Simulation summary

## Mn-Fe-Co-Ni compound MnFeCoNi (#160), +4.5% biaxial strain parallel to (0001), zero out-of-plane strain
PBEsol results
net magnetic moment μ: 0.94 Bohr magnetons per atom
experiment: unstrained MnFeCoNi (fcc, Fm-3m): saturation moment per atom 0.19 μB (as-cast, not at 0 K)

## Ga-Fe compound GaFe (#221)
PET-OMat-S (machine-learned potential) results
mean atomic volume: 12.1 A^3/atom
experiment: GaFe (R-3m): volume 13.33 Å³/atom (diffraction)

## Ca-Mg-Co compound Ca2MgCo2 (#71), constrained to the Ca2MgRh2 lattice
PBEsol results
K0: 40 GPa

## Ga5BP4Sb2 (#25)
HSE06 results
calculated lowest direct bandgap: 0.519 eV

## C14H10 (P21), at 3 GPa
rVV10 results
remark: doubtful: the cell isn't fully relaxed
mean atomic volume: 8.2 A^3/atom
experiment: C14H10 (P21) at ambient pressure: volume 10.09 Å³/atom (diffraction)

## La-Au-Li compound LaAu2Li2 (#139), biaxial ε∥ = +1.6%, (001) plane
PBEsol+D3(BJ) results
calculated band gap: 0.00 eV

## Fe-Co-Ni compound Fe5CoNi (#8), biaxial ε∥ = -4.5%, (100) plane
WC results
mean density of states in a window of roughly ±0.2 eV centred on EF: 1.000 states/eV per atom
spin polarization ratio near the Fermi energy: -50.43 %
maximum local spin moment: 2.606 μB

## Pb4CdS2Se3 (#166), constrained to the Pb4MgS2Se3 lattice
HSE06 results
elastic tensor component C13: 46.54 GPa
elastic tensor component C33: 89.03 GPa
elastic tensor component C44: 32.27 GPa
VRH Poisson's ratio: 0.315
polycrystalline longitudinal elastic wave velocity vl: 3.494 km/s
polycrystalline shear wave velocity: 1.816 km/s

## Co3N (P6322), -1.5% biaxial strain in the (11-20) plane, other dimensions held
r2SCAN results
mean density of states in a window of roughly ±0.2 eV centred on EF: 0.900 states/eV per atom
spin polarization ratio near the Fermi energy: -62.43 %
maximum local spin moment: 1.257 μB

## Ag2CuNTe4 (#82)
optB86b-vdW results
remark: doubtful: it includes the strain energy of another functional's geometry
E_f: 0.32 eV atom⁻¹

## Ca2CN2H2 (#164)
HSE06 results
mean atomic volume: 14.1 A^3/atom

## Sc-Fe-Ga compound Sc2Fe9Ga (#123)
r2SCAN results
net magnetic moment μ: 1.71 Bohr magnetons per atom

## Zr-Ir-Al compound ZrIrAl (#189)
HSE06 results
calculated band gap: 0.00 eV

## Mn-Ga compound Mn3Ga (#221)
r2SCAN results
mean density of states in a window of roughly ±0.2 eV centred on EF: 0.777 states/eV per atom
mean magnitude of the group velocity on the Fermi surface: 2.374 10⁵ m/s
spin polarization ratio near the Fermi energy: -74.31 %
maximum local spin moment: 3.452 μB
experiment: Mn3Ga (I4/mmm): ordered moment 3 μB (powder, for Mn, neutron diffraction)

## Zr3GeO8 (I-42m), +1.2% shear strain between [001] and [110]
r2SCAN results
calculated band gap: 4.58 eV

## Rb2K2AgAuSb2 (#6)
PET-MAD-S 1.6 (machine-learned potential) results
remark: without LO-TO splitting
highest phonon wavenumber at q = 0 (without LO–TO splitting): 189 cm^-1

## C4H4N8O2 (P21/c)
r2SCAN+D3(BJ) results
remark: without LO-TO splitting
highest phonon wavenumber at q = 0 (without LO–TO splitting): 3398 cm^-1

## Ag2ZnSiSe2Te2 (#5), +1% [100] uniaxial strain
PET-MAD-S 1.6 (machine-learned potential) results
E(ε) − E(0): 0.368 meV per atom
applied uniaxial stress (σ > 0 for tension): 0.443 GPa

## C3Cl3N3 (#15), external pressure of 8 GPa
rVV10 results
electron band mass: 2.68 m₀

## Gd2S2Te (P-3m1)
PBEsol+U+SOC results
net magnetic moment μ: 2.78 Bohr magnetons per atom

## C18H12N2S2 (P-1), at 8 GPa
r2SCAN+D3(BJ) results
calculated band gap: 0.00 eV

## α-tungstia (#130), +1.5% [001] uniaxial strain
HSE06 results
remark: doubtful
optical reflectivity at a wavelength of 589 nm: 20.50 %

## Rb3KCu2Sb2 (Pm), -3.6% uniaxial strain along [100]
DD-RSH-CAM results
calculated band gap: 2.04 eV

## W2MoS4Te2 (#8), +1% [010] uniaxial strain
rev-vdW-DF2 results
calculated lowest direct bandgap: 1.234 eV